Calculated properties

Formula & Symmetry & Method & Average volume per atom [Å³/atom] & measured \\
\hline
scheelite-type AgTcO4 & I41/a & r2SCAN & 13.5 & volume 13.84 Å³/atom (100 K, diffraction) \\